{"formula": "SrAg2GaSi", "sg": "I4mm", "case": "(100) surface, 4.4 Å film", "xc": "vdW-DF2", "electron work function [eV]": 3.36}
{"formula": "(0 1 0)-oriented orthorhombic Zn5Pd6Mg surface", "sg": "Cmmm, no. 65", "case": "slab thickness = 12.3 Å", "xc": "r²SCAN+D3(BJ)", "calculated band gap [eV]": 0.00}
{"formula": "(0 1 0)-oriented monoclinic Al2Ga4Ca3 surface", "sg": "C2/m, no. 12", "case": "slab thickness = 8.8 Å", "xc": "HSEsol", "remark": "doubtful: it includes the strain energy of another functional's geometry", "surface energy σ [J/m2]": 1.12}
{"formula": "(0 0 1)-oriented monoclinic NbTa10 surface", "sg": "C2/m, no. 12", "case": "slab thickness = 21.3 Å", "xc": "HSE", "electronic density of states near the Fermi level (within about 0.2 eV) [states/eV per atom]": 0.989}
{"formula": "monoclinic BiCd2Ag3O6", "sg": "C2/m, no. 12", "xc": "WC", "V/N [Å³/atom]": 15.9}
{"formula": "wolframite-type indium vanadate", "case": "Sb_In defect, sublattice concentration 1/4", "xc": "HSE", "length of lattice vector a [Å]": 4.755, "b-axis lattice constant [Å]": 5.685, "unit-cell edge length c [Å]": 4.951, "average distance from the dopant site to its 6 nearest neighbors [Å]": 2.289, "change in average atomic volume [%]": 2.217}
{"formula": "rhombohedral MgSrSe2", "sg": "R-3m, no. 166", "xc": "r²SCAN", "average electron effective mass [m₀]": 0.41}
{"formula": "rhombohedral cadmium iodide", "sg": "R-3m, no. 166", "case": "freestanding sheet, 3-layer stack", "xc": "rVV10", "calculated band gap [eV]": 2.10, "measured": "CdI2 (P63mc): band gap 3.2 eV (an indirect gap, at an unstated temperature, by optical absorption, on a single crystal)"}
{"formula": "BaZn2Bi2", "sg": "P-3m1", "case": "(10-11) surface, 10.8 Å film", "xc": "r²SCAN+SOC", "remark": "doubtful: it includes the strain energy of another functional's geometry", "surface energy σ [J/m2]": 0.26}
{"formula": "(1 0 0)-oriented tetragonal Ti2Sc2Ge2N surface", "sg": "I4/mmm, no. 139", "case": "slab thickness = 4.0 Å", "xc": "LDA", "electronic density of states near the Fermi level (within about 0.2 eV) [states/eV per atom]": 1.026}
{"formula": "trigonal zirconium molybdate", "sg": "P-3m1, no. 164", "xc": "HSE06+D3(BJ)", "calculated largest gap near E_F [eV]": 4.645, "calculated E_gap (HOMO-LUMO) [eV]": 4.645}
{"formula": "Pt2CoO6", "case": "(10-10)-cut slab, slab thickness of about 13 Å, surface indexed in the ordered cell", "xc": "GGA-PBEsol", "length of lattice vector a [Å]": 4.097, "b-axis lattice constant [Å]": 5.089, "mean nearest-neighbour distance [Å]": 1.945, "thickness t measured between outermost atomic centres [Å]": 11.62}
{"formula": "cubic PtV15", "sg": "Pm-3m, no. 221", "xc": "r²SCAN", "electronic density of states near the Fermi level (within about 0.4 eV) [states/eV per atom]": 1.313}
{"formula": "monoclinic ordered Mg0.4Cd0.6Te", "sg": "C2, no. 5", "xc": "r²SCAN", "ΔH_f [eV atom⁻¹]": -0.76}
{"formula": "rhombohedral PdY2Se", "sg": "R-3m, no. 166", "case": "Te_Se defect, sublattice concentration 1/7", "xc": "GGA-PBEsol", "energy of substitution [eV]": 0.81}
{"formula": "(1 0 0)-oriented tetragonal Ni2UAs2 surface", "sg": "P4/nmm, no. 129", "case": "slab thickness = 6.2 Å", "xc": "GGA-PBEsol", "surface energy σ [J/m2]": 1.25}
{"formula": "tetragonal ZnPtSr", "sg": "P4/nmm, no. 129", "xc": "GAM", "remark": "doubtful: it includes the strain energy of another functional's geometry", "ΔH_f [eV atom⁻¹]": -0.34}
{"formula": "monoclinic Sb4Te3", "sg": "C2/m, no. 12", "case": "I_Te defect (site 2 of 3), sublattice concentration 1/18", "xc": "TM", "calculated E_gap (HOMO-LUMO) [eV]": 0.000}
{"formula": "cubic Sn2Pd", "sg": "Fm-3m, no. 225", "case": "neutral V_Pd defect, 24-atom simulation cell", "xc": "GGA-PBEsol", "remark": "doubtful", "electronic density of states near the Fermi level (within about 0.4 eV) [states/eV per atom]": 0.397}
{"formula": "Hf3Nb4C2N5", "sg": "P1", "case": "Se substituting for N (site 3 of 5), 1 in 10", "xc": "r²SCAN", "remark": "doubtful: two programs disagree under PBEsol", "energy of substitution [eV]": 4.39}
{"formula": "trigonal rubidium hexafluorozirconate", "sg": "P-3m1, no. 164", "case": "O_F defect, sublattice concentration 1/18", "xc": "r²SCAN+rVV10", "total spin magnetic moment of the cell [Bohr magnetons]": 1, "largest atomic spin magnetic moment [Bohr magnetons]": 0.867}
{"formula": "triclinic GaIn7Se4S4", "sg": "P1, no. 1", "case": "neutral V_In defect (site 3 of 7), 32-atom simulation cell", "xc": "r²SCAN+D3(BJ)", "calculated largest gap near E_F [eV]": 0.748, "calculated E_gap (HOMO-LUMO) [eV]": 0.000}
{"formula": "orthorhombic MoSeTe", "sg": "Pnnm, no. 58", "xc": "PET-MAD-S 1.6+D3(BJ) (machine-learned potential)", "remark": "without LO-TO splitting", "top zone-centre optical mode [cm-1]": 318}
{"formula": "(1 0 0)-oriented rutile magnesium fluoride surface", "sg": "P4_2/mnm, no. 136", "case": "slab thickness = 13.9 Å", "xc": "GGA-PBEsol", "electron affinity χ [eV]": 3.03}
{"formula": "orthorhombic ZnCd3SSe3", "sg": "Amm2, no. 38", "case": "neutral V_Se defect (next to 3 Cd and 1 Zn), 32-atom supercell, elemental reference states", "xc": "HSE", "remark": "doubtful: it includes the strain energy of another functional's geometry", "E_form [eV]": 2.93}
{"formula": "ZrWO4", "sg": "I41/amd", "xc": "PET-OMAD-S (machine-learned potential)", "bulk elastic modulus [GPa]": 295}
{"formula": "(1 1 0)-oriented orthorhombic Cu2Tl2GeTe4 surface", "sg": "Fmm2, no. 42", "case": "slab thickness = 4.1 Å", "xc": "MACE-MPA-0 (machine-learned potential)", "remark": "doubtful", "surface energy σ [J/m2]": 0.14}
{"formula": "monoclinic BiCdZnNaKSb", "sg": "Cm, no. 8", "xc": "GGA-PBEsol", "V/N [Å³/atom]": 29.1}
{"formula": "W3Pd", "sg": "Pm-3n", "xc": "PET-OMat-S (machine-learned potential)", "arithmetic mean of the Voigt and Reuss shear moduli [GPa]": 50.02, "aggregate Young's modulus Y (VRH) [GPa]": 141.0, "stiffness matrix element C11 [GPa]": 498.7, "stiffness matrix element C12 [GPa]": 139.8, "stiffness matrix element C44 [GPa]": 12.89, "maximum zone-centre phonon frequency ω_max of the modelled cell [cm-1]": 232.2}
{"formula": "monoclinic Cu4Y3Si2", "sg": "C2/m, no. 12", "case": "neutral V_Y defect (site 2 of 2), 27-atom supercell, elemental reference states", "xc": "GAM", "remark": "doubtful: it includes the strain energy of another functional's geometry", "E_form [eV]": 3.71}
{"formula": "La4Zr3O12", "sg": "R-3", "case": "neutral Zr vacancy (site 1 of 2), 38-atom cell, from the pure elements", "xc": "r²SCAN+D3(BJ)-ATM", "E_form [eV]": 17.28}
{"formula": "ZrSn3S8", "sg": "P-3m1", "case": "Se substituting for S (site 4 of 4), 1 in 24", "xc": "rev-vdW-DF2", "calculated largest gap near E_F [eV]": 0.900, "calculated E_gap (HOMO-LUMO) [eV]": 0.900}